First-principles data

## BiLiO6Ti2 (space group P4mm)
hybrid DFT (HSE06) results
calculated lowest direct bandgap: 4.428 eV

## Y3InS6 (space group R3)
hybrid DFT (HSE06) results
calculated lowest direct bandgap: 3.120 eV
harmonic mean of the directional hole effective masses: 0.722 mₑ

## FNa3Te (space group Pm-3m), +3.6% axial strain in the [111] direction
hybrid DFT (HSE06) results
calculated lowest direct bandgap: 3.338 eV

## In2N4ScY (space group Pmm2), -2% axial strain in the [001] direction
GW (G₀W₀@HSE06) results
calculated lowest direct bandgap: 2.875 eV

## CdSeTeZn (space group R3m), biaxially strained by -0.8% in the (10-10) plane
DD-RSH-CAM results
calculated lowest direct bandgap: 1.776 eV

## K2Li2S4Ti (space group C222)
RS-DDH+SOC results
calculated lowest direct bandgap: 4.256 eV

## AsBr4Fr2I (space group I4mm), in the Fr2PIBr4 lattice
hybrid DFT (HSE06) results
calculated lowest direct bandgap: 3.436 eV

## AlGaIn2N4 (space group P3m1), in the Sc2GaAlN4 lattice
DFT (PBEsol) results
calculated lowest direct bandgap: 0.683 eV

## zincblende BeO, biaxially strained by -3% in the (001) plane
DFT (r2SCAN) results
calculated lowest direct bandgap: 8.785 eV
observed: unstrained BeO (wurtzite, P63mc): band gap 10.6 eV

## Be2STe (space group I-42d), biaxially strained by +1.2% in the (001) plane
hybrid DFT (HSE06) results
calculated lowest direct bandgap: 2.864 eV

## S7SeSn3Zr (space group P3m1), +3.38% shear deformation between [11-20] and [1-100]
r²SCAN+D3(BJ) results
calculated lowest direct bandgap: 1.345 eV

## Hg2MgS6Zn3 (space group P3m1)
DFT (PBEsol) results
calculated lowest direct bandgap: 0.782 eV